Computed values

Nb5Mo in P4/mmm / r²SCAN / density of states within about 0.2 eV of the Fermi energy: 1.149 states/eV per atom
SrYMg4Pt2 in Amm2 / PBEsol (remark: without LO-TO splitting) / highest Γ-point phonon frequency: 265 cm^-1
C6H14N2 in P21/c / HSE06+D3 / me*: 1.16 m_e
InAl2GaAs2P2 in Cm / WC (remark: doubtful: it includes the strain energy of another functional's geometry) / E_f: -0.38 eV/atom
Sr12Si3GeO4 in Pm, +3% [001] uniaxial strain / r²SCAN / largest Sr–ligand distance in the first coordination shell: 2.617 Å / average strain perpendicular to the loading direction: -0.604 %
PtCu3Al in Imm2 / optPBE-vdW / average volume per atom: 13.4 A^3/atom
Be3ZnTe3S in Ima2 / r²SCAN / me*: 0.28 m_e
Ti3IrPdIn3 in P-6 / r2SCAN+rVV10 (remark: doubtful: it includes the strain energy of another functional's geometry) / E_f: -0.55 eV/atom
HgZn7S6Se2 in P3m1 / PBEsol+U / average volume per atom: 20.8 A^3/atom
Hf2TiSe6 in C2/m, +1% axial strain along [010] at fixed cross-section / HSE06+D3 / calculated min. direct gap: 0.774 eV / energy relative to the unstrained structure: 0.823 meV per atom / uniaxial stress σ (positive in tension): 1.194 GPa
CV2 in P-3m1, +2.4% uniaxial strain along [0001] / PET-MAD-S 1.6 (machine-learned potential) / average volume per atom: 10.9 A^3/atom; vs observed: unstrained CV2 (Pbcn): volume 10.99 Å³/atom (diffraction)
Ir3AlCu2 in P4mm / BLYP / density of states within about 0.2 eV of the Fermi energy: 0.779 states/eV per atom
NbCo2B4 in Immm, lattice parameters set to CrCo2B4 values / r²SCAN / density of states within about 0.2 eV of the Fermi energy: 0.215 states/eV per atom / G_VRH: 275.9 GPa / Hill-averaged Young's modulus: 691.1 GPa / ν (Hill average): 0.252 / aggregate compressional wave velocity VP: 10.19 km s⁻¹ / polycrystalline shear wave velocity: 5.865 km s⁻¹
Pt6ZnSb in P4/mmm, -1.2% equibiaxial strain in (001) / PET-OMat-S (machine-learned potential) / average volume per atom: 15.9 A^3/atom
TaRh2Al5 in I4/mmm, under 6 GPa / optB86b-vdW / density of states within about 0.2 eV of the Fermi energy: 0.168 states/eV per atom
Cs3KRb2S6 in Imm2 / PBEsol / a: 7.111 Å / lattice parameter b: 14.93 Å / c-axis length: 8.641 Å / calculated density: 2.900 g/cm^3 / mean NN distance: 2.723 Å